{"compound": "GaCu₂Zr", "space_group": "Fm3̄m, cubic", "system": "Al_Ga, 1 of 8 replaced", "method": "HSE06", "average DOS within approximately ±0.4 eV of the Fermi level [states/eV per atom]": 0.247}
{"compound": "Ca2TeCl2", "space_group": "P-3m1", "method": "LDA", "c13 [GPa]": 39.31, "c33 [GPa]": 55.95, "c44 [GPa]": 34.98, "polycrystalline Poisson's ratio ν (Hill average)": 0.307, "speed of sound (longitudinal, polycrystalline) [km s⁻¹]": 4.549, "aggregate shear-wave velocity VS [km s⁻¹]": 2.400}
{"compound": "ZnCuPtTa", "space_group": "F4̄3m, cubic", "system": "Mn_Pt, 1 of 8 replaced", "method": "PBEsol", "average DOS within approximately ±0.4 eV of the Fermi level [states/eV per atom]": 0.518}
{"compound": "CoNi₃", "space_group": "P6₃/mmc, hexagonal", "method": "WC", "average DOS within approximately ±0.4 eV of the Fermi level [states/eV per atom]": 1.403, "spin polarisation near the Fermi level [%]": -73.24, "maximum spin magnetic moment on a single atom [μ_B]": 1.771, "experiment": "CoNi3 (alloy, Fm-3m): ordered moment = 1.9 μB (for Co, neutron diffuse scattering)"}